First-principles data

hexagonal HfSiO4 (No. 187); DFT (PBEsol); static permittivity 3.9; vs observed: HfSiO4 (I41/amd): static permittivity 9.71 (powder, LCR meter at 1 MHz)
hexagonal AlB3As4 (No. 187); PBE+D3(BJ); hole mass (harmonic mean over directions) 0.464 m_e
Sn2Si3C5 (R3m), on the lattice of Ge2Si3C5; DFT (PBEsol); density of states within about 0.2 eV of the Fermi level 0.116 states/eV per atom
Be5Sc (P6/mmm); DFT-LDA; calculated band gap 0.00 eV
β-Nb2N (P-31m), +2.4% biaxial strain in the (0001) plane; DFT (PBEsol); volume 13.6 Å³/atom
monoclinic ordered Hf0.5Ti0.5Cl4 (No. 3); DFT-LDA (remark: doubtful); mean electron mass 4.46 m_e
trigonal PdPtRb4C4 (No. 164); DFT (PBEsol); lowest optical phonon at the zone centre (negative if imaginary) 36.56 cm⁻¹
rhombohedral ordered In0.5Ga0.5Sb0.5As0.5 (No. 160); AM05; volume 29.2 Å³/atom
PbFCl-type ZrOS, +2% uniaxial strain along [110]; r2SCAN meta-GGA; calculated smallest direct gap 1.243 eV
tetragonal ScLuO2Br2 (No. 99); PBE+D3(BJ); volume 18.6 Å³/atom
rhombohedral H2ZrWO6 (No. 148); DFT (PBEsol); density 6.807 g/cm³; mean distance to the nearest neighbour 1.560 Å; lattice constant a 4.668 Å; lattice constant c 14.47 Å; mean distance from the Zr site to its 6 nearest neighbours 2.106 Å
tetragonal NiTaSi2 (No. 123); MACE-MPA-0 (machine-learned potential); energy of formation -0.29 eV/atom
trigonal Se (No. 154), +1.6% uniaxial strain along [11-20]; optB88-vdW; volume 27.1 Å³/atom; vs observed: unstrained Se (P3221): volume 27.10 Å³/atom (diffraction)
rhombohedral Ni3Pd (No. 166), spins ferromagnetic; LAK; net moment 0.71 μB/atom; vs observed: Ni0.75Pd0.25 (alloy, Fm-3m): saturation moment per atom 0.59 μB
HfZrSe4 (C2/m), +1.5% biaxial strain in the (100) plane; HSE06@PBE (remark: doubtful: the step to a band edge, which was taken from another method's bands, may not hold here); calculated smallest direct gap 1.032 eV
monoclinic ordered SiTe0.5S1.5 (No. 5); PBE0; calculated smallest direct gap 3.699 eV
trigonal Sn2TiS6 (No. 164), +1.2% biaxial strain in the (0001) plane; DFT-LDA (remark: doubtful: the gap is so narrow that the bands may be inverted); hole mass (harmonic mean over directions) 0.791 m_e
BaLaCuBO5 (P4bm), +4.5% shear strain between [001] and [100]; optB88-vdW; density of states within about 0.4 eV of the Fermi level 0.105 states/eV per atom
Mg2SiMoO7 (Cm); DFT (PBEsol); volume 12.0 Å³/atom
orthorhombic ordered Ga0.5Al0.5N (No. 31); HSE06@PBE; calculated band gap 4.28 eV
GeSb2SeTe3, two-dimensional structure; RPBE; calculated band gap 0.29 eV
zinc-blende GaN (F-43m), at 3 GPa; DFT (PBEsol); calculated smallest direct gap 1.776 eV; vs observed: GaN (zincblende, F-43m) at ambient pressure: band gap 3.3 eV (low temperature)
NbMo3S7Se (Pm), -3% biaxial strain in the (001) plane; r2SCAN+D3(BJ); density of states within about 0.4 eV of the Fermi level 0.307 states/eV per atom; energy relative to the unstrained cell 30.31 meV/atom; mean in-plane stress, positive in tension -8.877 GPa
cubic ordered Zr0.75Ti0.25C (No. 221), on the lattice of HfZr3C4; r2SCAN meta-GGA; calculated band gap 0.00 eV
tetragonal FeNaAs (No. 129); optB88-vdW; volume 17.4 Å³/atom
orthorhombic FeSe (No. 67), at 4 GPa; r2SCAN meta-GGA; calculated band gap 0.00 eV
TaBaSe2 (P-6m2); DFT-LDA; density of states within about 0.2 eV of the Fermi level 0.499 states/eV per atom; mean Fermi velocity 4.696 10⁵ m/s
rhombohedral AlGa4InP6 (No. 146); DFT-LDA (remark: doubtful: it includes the strain energy of another functional's geometry); energy of formation -0.39 eV/atom
21R-SiC; DFT (PBE); density 3.172 g/cm³; mean distance to the nearest neighbour 1.895 Å; lattice constant a 3.095 Å; lattice constant c 53.14 Å; shortest distance from Si to another atom 1.894 Å; vs observed: a = 3.08, c = 52.89 Å (21R); SiC (4H, P63mc): density 3.21 g/cm³
tetragonal CuSnO2 (No. 99); PBE+D3(BJ); volume 15.6 Å³/atom
Heusler MnCo2Si (Fm-3m), at 7.5 GPa; DFT (PBE); volume 10.9 Å³/atom; vs observed: MnCo2Si (Fm-3m) at ambient pressure: volume 11.09 Å³/atom (diffraction)
rhombohedral AlBAs2 (No. 160); GW (G0W0@PBEsol); calculated band gap 0.99 eV